First-principles data

| crystal | symmetry | case | observed | theory | remark | result |
|---|---|---|---|---|---|---|
| Zn$_{3}$CdCl$_{8}$ | R$\bar{3}$m | neutral chlorine-site vacancy (next to 1 Cd and 2 Zn), 24-atom cell | - | PBEsol+D3(BJ) | doubtful: the moment doesn't fit the electron count, so bands are partly filled on this k-mesh | total spin magnetic moment of the cell 0.778 μB; maximum local spin moment 0.169 μB |
| Cd4Se3Te | Cm | S substituting for Se (site 2 of 3), 1 in 12 | - | PBEsol | - | energy of substitution -0.04 eV |
| PbSeO3 | P21/m | sheet, 3 layers | - | LDA | - | cleavage energy E$_{cl}$ 1.19 J/m^2 |
| PbFCl-type yttrium oxychloride | - | (100) slab, 7.8 Å film | - | PBE | - | E$_{vac}$ − E$_{CBM}$ 1.77 eV |
| BN | F-43m | (110) surface, 10.3 Å film | BN (hexagonal (layered), P63/mmc): smallest direct gap = 6.42 eV (film, 300 K, photocurrent excitation spectroscopy) | HSE06@PBE | - | calculated direct band gap 4.615 eV |
| PdAuSn$_{8}$ | C222 | - | - | PET-OMAD-S (machine-learned potential) | - | V/N 24.1 A^3/atom |
| MnBi (manganese bismuth) | - | (10$\bar{1}$0)-oriented film, about 11 Å thick | - | WC | - | electronic DOS in a window of about ±0.2 eV centered on the Fermi energy 0.518 states/eV per atom; spin polarization P close to the Fermi level -1.53 %; maximum local spin moment 3.532 μB |
| In$_{3}$GaSe$_{2}$S$_{2}$ | P3m1 | - | - | PET-OMat-S+D3(BJ) (machine-learned potential) | - | ΔH$_{f}$ -0.54 eV/atom |
| Ni2AuInBi | P3m1 | - | - | SevenNet-0 (machine-learned potential) | - | V/N 18.9 A^3/atom |
| MnCoNi$_{2}$ | Pmmm | (110) slab, 6.1 Å film | - | PBEsol | not the ground state; doubtful | total magnetic moment per atom 1.62 μB per atom |
| TiMo2 | Fmmm | (001) surface, 13.1 Å film | - | PBEsol | - | E$_{vac}$ − E$_{F}$ 4.87 eV |
| InGaBi$_{2}$ | P4$_{2}$/nmc | - | - | SevenNet-l3i5 (machine-learned potential) | - | V/N 30.2 A^3/atom |
| LaTaO$_{4}$ (lanthanum tantalate) | C2/c | neutral lithium interstitial, 24-atom cell | - | PBEsol | - | maximum host-atom displacement 0.204 Å |
| Ruddlesden–Popper Sr$_{3}$Ti$_{2}$O$_{7}$ | I4/mmm | neutral titanium-site vacancy, 24-atom cell | - | r²SCAN | - | total spin magnetic moment of the cell 4 μB; maximum local spin moment 0.728 μB |
| Sc2Ni2In | P4/mbm | (100) surface, 10.6 Å film | - | r²SCAN | doubtful | electronic DOS in a window of about ±0.2 eV centered on the Fermi energy 0.588 states/eV per atom |
| dhcp cobalt | P6$_{3}$/mmc | - | Co (Fm-3m): volume = 11.13 Å³/atom (291 K, diffraction) | EAM (force field) | - | V/N 11.2 A^3/atom |